## AlO(OH) (space group Pmn21)
vdW-DF3-opt2 results
G (polycrystalline average): 144 GPa
isotropic Young's modulus: 336 GPa
ν (polycrystalline): 0.171
elastic stiffness c11: 410 GPa
elastic stiffness c12: 72.3 GPa
elastic stiffness c13: 93.5 GPa
expt.: shear modulus = 145.2 GPa (single crystal, Brillouin scattering)